DFT results

In2Se (space group C2/m), +2.4% (100) biaxial strain by PBEsol => density of states N(E) averaged over approximately E_F ± 0.2 eV 0.149 states/eV per atom, strain-induced change in total energy 4.439 meV per atom, avg. in-plane stress (+ = tension) 1.183 GPa
Ti2ScAsO6 (space group R3) by HSE06 => computed VBM–CBM gap 0.00 eV
ZnInLaTeSe2 (space group Pm) by HSE06 => computed direct band gap 1.586 eV
beta-InSe by LDA => computed direct band gap 0.305 eV; vs measured: band gap 1.34 eV (as the energy of the lowest free exciton, at 17 K, by optical absorption, on a single crystal)
CrHf5N6 (space group C2/m) by HSE06 (remark: not the ground state) => E_form -1.54 eV/atom
AlAu5 (space group P4/mmm), +1.6% (001) biaxial strain by MS0 (remark: doubtful) => strain-induced change in total energy 2.371 meV per atom
IrTiGe (space group P-62m) by MACE-MPA-0 (machine-learned potential) => elastic Debye temperature θ_D 342.6 K; vs measured: IrTiGe (Pnma): Debye temperature 399 K (polycrystal, calorimetric, T^3 term of low-temperature specific heat)
SnLa2O2 (space group I4/mmm) by r2SCAN => length of lattice vector a 4.013 angstrom, cell parameter along the c axis 14.86 angstrom, volumetric mass density 5.945 g/cm3, mean distance to the closest neighbouring atom 2.640 angstrom
La4PtSe3 (space group Cmmm), -0.5% uniaxial strain along [010] by PET-OMAD-S (machine-learned potential) => mean atomic volume 27.4 A^3/atom
IrTi7 (space group Fm-3m) by SevenNet-l3i5 (machine-learned potential) => E_form -0.22 eV/atom
SrCaNi4F12 (space group C2/m) by PBEsol => max. atomic spin moment m_s 1.693 μB
HgAg2GeSe2Te2 (space group C2) by HSE06 (remark: doubtful: it includes the strain energy of another functional's geometry) => total-energy difference E − E(ordered Fmm2) -9.722 meV per atom